As3 Ge1 Li1 Si1 [Cc, no. 9]
functional: r²SCAN+D3(BJ)
remark: doubtful: the gap is so narrow that the bands may be crossed or inverted
calculated energy gap: 0.1 eV

P1 Te1 Y2 [R3m, no. 160]
functional: MACE-MPA-0 (machine-learned potential)
E<sub>form</sub>: -1.6 eV per atom

pyrochlore indium germanate, Rh<sub>In</sub> center, 1 of 8 replaced
functional: HSE
energy of substitution: 3.3 eV

Y2GeSb, (001) film, about 8 Å thick (on the ordered crystal's own axes)
functional: GAM
E<sub>vac</sub> − E<sub>F</sub>: 3.5 eV

Ga2 Mg1 Ni2 Y1 [P-3m1, no. 164]
functional: GGA-PBEsol
electronic DOS in a window of about ±0.2 eV centered on the Fermi energy: 0.608 states/eV per atom
G<sub>H</sub>: 44.44 GPa
Young's modulus E in the Hill approximation: 116.3 GPa
C<sub>11</sub>: 199.5 GPa
C<sub>12</sub>: 82.51 GPa
C<sub>13</sub>: 61.88 GPa

N1 Nb2 Zr1 [P4/nmm, no. 129]
functional: MS-B86bl
electronic DOS in a window of about ±0.2 eV centered on the Fermi energy: 0.699 states/eV per atom

silver gallium oxide [Pna2<sub>1</sub>, no. 33], (010) facet, 10.6-Å-thick slab
functional: HSE
calculated energy gap: 1.9 eV
measured: bulk AgGaO2 (Pna21): band gap = 2.2 eV (powder)

Co1 Pt6 Rh2 Sc3 [C2/m, no. 12]
functional: r²SCAN
remark: doubtful
volume per atom: 15 Å³ per atom

Ru3CoNiAl5 [P4mm], (110) surface, 8.3 Å film
functional: r²SCAN
remark: doubtful: it includes the strain energy of another functional's geometry
surface energy γ: 2.3 J/m^2

La2 O6 Sc1 Ti1 [P2<sub>1</sub>/c, no. 14], (010) facet, 11.3-Å-thick slab
functional: r²SCAN
highest spin magnetic moment among all atomic sites: 0.644 Bohr magnetons

Al1 S2 Sn1 [R-3m, no. 166]
functional: r²SCAN+SOC
electronic DOS in a window of about ±0.4 eV centered on the Fermi energy: 0.178 states/eV per atom

ZrNiBi [F-43m]
functional: PET-OMat-S (machine-learned potential)
volume per atom: 21 Å³ per atom

BaZnO2 [Pna21], (010) surface, 3.7 Å film
functional: HSE
EA: 1.0 eV

C7 Hf3 Nb1 Ta3 [I4mm, no. 107], P<sub>C</sub> center (site 1 of 7), P doping level: 14.3%
functional: r²SCAN
unit-cell parameter a: 3.223 Å
length of lattice vector c: 34.34 Å
average bond length at the dopant site (6 nearest neighbors): 2.652 Å
ΔV<sub>atom</sub>/V<sub>atom</sub>: 9.217 %

LaPt3B [Pm], neutral Pt vacancy (12-fold site), 30-atom cell, from the pure elements
functional: r²SCAN+SOC
remark: doubtful: it includes the strain energy of another functional's geometry
formation energy: 2.2 eV

ordered Hg<sub>0.5</sub>Zn<sub>0.5</sub>S<sub>0.5</sub>Se<sub>0.5</sub> [R3m, no. 160], (11-20) facet, 8.1-Å-thick slab
functional: HSE
calculated energy gap: 2.1 eV